Computed values

ordered Ge₀.₅Si₀.₅O₂ [C222₁, no. 20] by DFT (r2SCAN) => formation energy per atom -2.37 eV/atom
ordered Hf₀.₆Zr₀.₄N [C2/m, no. 12] by DFT-LDA (remark: doubtful: it includes the strain energy of another functional's geometry) => formation energy per atom -2.15 eV/atom
In3Al3Sb2P2As2 [Cm] by DFT (PBE) (remark: doubtful: it includes the strain energy of another functional's geometry) => formation energy per atom -0.27 eV/atom
HfScW₂VMo [Cm, no. 8] by optB88-vdW => formation energy per atom -0.06 eV/atom
InSb (indium(III) antimonide) [Pmmn, no. 59] by DFT-LDA (remark: doubtful) => formation energy per atom -0.02 eV/atom; vs measured: InSb (F-43m): formation enthalpy = -30.5 kJ/mol
Sr₃P₄ [Fdd2, no. 43] by PET-OMat-S (machine-learned potential) => formation energy per atom -0.97 eV/atom
Pt₆CoNiSi₈ [Cm, no. 8] by DFT (PBEsol) => formation energy per atom -0.72 eV/atom
ScBi2AlO6 [R3] by DFT (PBE) (remark: doubtful: it includes the strain energy of another functional's geometry) => formation energy per atom -2.16 eV/atom
ordered TiNCl₀.₅Br₀.₅ [Pmm2, no. 25], two-dimensional crystal, 1 layer by r2SCAN+rVV10 => formation energy per atom -1.78 eV/atom
alpha-MoO3 [Pnma], sheet, 1 layer by vdW-DF-cx (remark: doubtful: it includes the strain energy of another functional's geometry) => formation energy per atom -1.97 eV/atom
ordered Sr₀.₅Ca₀.₅H₂ [Pmn2₁, no. 31] by optB88-vdW (remark: doubtful: it includes the strain energy of another functional's geometry) => formation energy per atom -0.79 eV/atom
YInHf₂O₇ [C2, no. 5] by revTPSS (remark: doubtful: it includes the strain energy of another functional's geometry) => formation energy per atom -2.98 eV/atom
GaP (gallium(III) phosphide) by PBE+D3(BJ) => formation energy per atom -0.39 eV/atom; vs measured: formation enthalpy = -100.4 kJ/mol (zincblende, 298.15 K)
ordered In₀.₈Ga₀.₂P [Imm2, no. 44] by PET-OMat-S (machine-learned potential) => formation energy per atom -0.26 eV/atom
Al₆As₅P [Cm, no. 8] by DFT (r2SCAN) => formation energy per atom -0.65 eV/atom
ordered TiTa₀.₅Nb₀.₅Si₄ [Pm, no. 6] by MS2 (remark: doubtful: it includes the strain energy of another functional's geometry) => formation energy per atom -0.32 eV/atom
TiV₃Co₄Si₄ [Pm, no. 6] by SevenNet-l3i5 (machine-learned potential) => formation energy per atom -0.68 eV/atom
ZnTe (zinc telluride) by PET-OMat-S+D3(BJ) (machine-learned potential) => formation energy per atom -0.39 eV/atom; vs measured: formation enthalpy = -28.1 kcal/mol (298 K)
K₂PdF₆ (potassium hexafluoropalladate(IV)) [Fm3̄m, no. 225] by DFT (PBEsol) => formation energy per atom -2.11 eV/atom; vs measured: K2PdF6 (P-3m1): formation enthalpy = -2040 kJ/mol (at 298 K, by solution calorimetry)
FeMn [Pm3̄m, no. 221] by MS2 (remark: doubtful: it includes the strain energy of another functional's geometry) => formation energy per atom 0.44 eV/atom
CoNiAl₂ [P4/mmm, no. 123] by WC (remark: doubtful: it includes the strain energy of another functional's geometry) => formation energy per atom -0.60 eV/atom
SnGe2SiO8 [Pm] by MACE-MPA-0 (machine-learned potential) => formation energy per atom -1.98 eV/atom
BaSrZr2O6 [P4/mmm] by optB88-vdW => formation energy per atom -3.72 eV/atom
Sn2SO3 [R-3m] by DFT (r2SCAN) => formation energy per atom -1.36 eV/atom
ordered NiGe₀.₅Si₀.₅ [Pmc2₁, no. 26] by DFT (PBEsol) => formation energy per atom -0.47 eV/atom
Ni3Sn4 [C2/m] by PW91 (remark: doubtful: it includes the strain energy of another functional's geometry) => formation energy per atom -0.13 eV/atom; vs measured: formation enthalpy = -0.249 eV/atom (298 K)
ZrSnGe₂O₈ [C222, no. 21] by WC (remark: doubtful: it includes the strain energy of another functional's geometry) => formation energy per atom -2.06 eV/atom
Hf₂Ti₂NbN₅ [Imm2, no. 44] by DFT (PBE) (remark: doubtful: it includes the strain energy of another functional's geometry) => formation energy per atom -1.66 eV/atom
TaNbO5 [Pmc21] by WC (remark: doubtful: it includes the strain energy of another functional's geometry) => formation energy per atom -2.70 eV/atom
1T-platinum diselenide [P3̄m1, no. 164] by DFT (PBE) (remark: doubtful: it includes the strain energy of another functional's geometry) => formation energy per atom -0.35 eV/atom
ordered PbS₀.₅Se₀.₅ [P4/mmm, no. 123] by PET-OMat-S (machine-learned potential) => formation energy per atom -0.55 eV/atom
ordered Ta₀.₆Nb₀.₄C [R3̄m, no. 166] by DFT (PBEsol) => formation energy per atom -0.66 eV/atom